According to r²SCAN, K$_{4}$ZnP$_{2}$ (space group C222$_{1}$) (+1.5% biaxial strain in the (001) plane) has a V/N of 32.0 Å^3/atom. In the lab, unstrained K4ZnP2 (R-3m) shows a volume of 34.53 Å³/atom (diffraction).
At the revPBE level, lonsdaleite (C) (space group P63/mmc) shows a V/N of 5.8 Å^3/atom. Experiment gives C (P63/mmc) a volume of 5.66 Å³/atom (diffraction).
At the PET-MAD-S 1.6 (machine-learned potential) level, TaAgK<sub>2</sub>S<sub>4</sub> (space group Fddd) shows a V/N of 27.9 Å^3/atom. In experiments on it, the volume is 27.69 Å³/atom (diffraction).
According to rev-vdW-DF2, Ga<sub>2</sub>Pb<sub>2</sub>Te<sub>5</sub> (space group P-3m1) has a V/N of 29.9 Å^3/atom.